| Crystal | Symmetry | lab value | Theory | Cell volume per atom [Å3/atom] |
|---|---|---|---|---|
| FeBi2F8 | C2/m | - | r²SCAN+U+rVV10 | 11.9 |
| GaTeI | P21/c | - | r²SCAN+rVV10 | 35.1 |
| Mg3Si2O9H4 | P63cm | volume 9.90 Å³/atom (293 K, diffraction) | r²SCAN+rVV10 | 9.8 |
| ZnAg3Mg2 | Cmmm | - | r2SCAN | 17.1 |
| AgCuSe2 | C2/m | - | r2SCAN | 20.7 |
| Al9Ag2Sr3 | Immm | - | r2SCAN | 21.6 |
| Sr3Ga2ZrO8 | P-3m1 | - | r2SCAN | 14.4 |
| ZnMn2Cr | P4/mmm | - | r2SCAN | 14.2 |